{"formula": "10H-ZnS", "case": "started as P63mc (form 1)", "xc": "PET-OMat-S+D3(BJ) (machine-learned potential)", "mean atomic volume [Å3/atom]": 19, "experimental value": "volume 19.76 Å³/atom (10-layer polytype, diffraction)"}
{"formula": "TiNaKF6", "sg": "F-43m", "xc": "DFT-PBE", "length of lattice vector a [Å]": 8.400, "density ρ [g/cm³]": 2.510, "avg. NN distance rNN [Å]": 2.059}
{"formula": "Zn3Hg2CdTe6", "sg": "Cm", "xc": "DFT-PBEsol", "mean atomic volume [Å3/atom]": 31}
{"formula": "ordered ZnSe0.75Te0.25", "sg": "P3m1", "xc": "WC", "harmonic average of the effective mass of holes over crystal directions [m₀]": 0.261}
{"formula": "In5BN6", "sg": "P31m", "xc": "PET-OMat-S+D3(BJ) (machine-learned potential)", "remark": "without LO-TO splitting", "highest optical phonon frequency at Γ [cm-1]": 786}
{"formula": "Zr2Hf2CN3", "sg": "Imm2", "case": "-1% biaxial strain in the (010) plane", "xc": "DFT-PBE", "calculated VBM–CBM gap [eV]": 0.0}
{"formula": "ordered GaSe0.25S0.75", "sg": "P3m1", "xc": "HSE06@PBE", "calculated VBM–CBM gap [eV]": 2.1}
{"formula": "GaAlN2", "sg": "P3m1", "case": "-1% biaxial strain in the (0001) plane", "xc": "PET-OMat-S (machine-learned potential)", "strain energy [meV/atom]": 2.972, "average in-plane stress (tensile positive) [GPa]": -4.415}